Calculated properties

BiTeCl in P63mc; HSE; theoretical band-gap energy: 2.05 eV; vs measured: band gap = 0.7 eV (polar hexagonal layered, optical spectroscopy)
rock-salt SnTe in Fm-3m; r²SCAN0; theoretical band-gap energy: 0.80 eV; vs measured: band gap = 0.3 eV (0 K)
Sr2CaWO6 in P21/c, on the r2SCAN structure; PBE0; theoretical band-gap energy: 5.41 eV; vs measured: band gap = 3.51 eV (double perovskite, powder, optical gap quoted from earlier work)
tetragonal BiIO in P4/nmm, on the r2SCAN+rVV10 structure; HSE; theoretical band-gap energy: 2.33 eV; vs measured: band gap = 1.89 eV (298 K, indirect, optical absorption)
CaGeO3 perovskite in Pnma; DFT-LDA; theoretical band-gap energy: 2.63 eV
spinel LiO<sub>4</sub>Ti<sub>2</sub> in Fd-3m; B3LYP; theoretical band-gap energy: 0.81 eV
M'-O<sub>4</sub>TaY in P2/c, on the r2SCAN structure; G0W0 from HSE06; theoretical band-gap energy: 6.68 eV; vs measured: optical gap = 5.1 eV (at an unstated temperature, from absorption and luminescence, on a powder)
monoclinic O<sub>3</sub>Sm<sub>2</sub> in C2/m, on the r2SCAN structure; r²SCAN0 (remark: 4f levels left out); theoretical band-gap energy: 6.33 eV; vs measured: O3Sm2 (B-form, C2/m): optical gap = 5.04 eV (film, 298 K, UV absorption edge)
MgS in F-43m, on the r2SCAN structure; CAM-B3LYP; theoretical band-gap energy: 7.42 eV
monoclinic GeIn<sub>2</sub>Na<sub>2</sub>Se<sub>6</sub> in Cc, on the r2SCAN+rVV10 structure; DD-RSH-CAM with spin-orbit coupling; theoretical band-gap energy: 2.98 eV; vs measured: band gap = 2.47 eV (powder, UV-vis-NIR diffuse reflectance)
orthorhombic AsCeRh in Pnma; revPBE+D3; theoretical band-gap energy: 0.00 eV
orthorhombic Ba<sub>2</sub>InSe<sub>5</sub>Y in Cmc2<sub>1</sub>, on the r2SCAN+rVV10 structure; DD-r²SCANH with spin-orbit coupling; theoretical band-gap energy: 2.37 eV; vs measured: band gap = 2.31 eV (powder, diffuse reflectance)
orthorhombic PdSe<sub>2</sub>, on the r2SCAN structure; QSGW with the vertex; theoretical band-gap energy: 0.96 eV; vs measured: band gap = 0.4 eV (distorted pyrite-type orthorhombic)
wurtzite OZn; SCAN; theoretical band-gap energy: 1.16 eV; vs measured: band gap = 3.4 eV (0 K)
anglesite (PbSO4) in Pnma; vdW-DF-cx; theoretical band-gap energy: 4.16 eV
monoclinic GaTe, on the r2SCAN+rVV10 structure; CAM-B3LYP; theoretical band-gap energy: 4.01 eV; vs measured: band gap = 1.7 eV (monoclinic)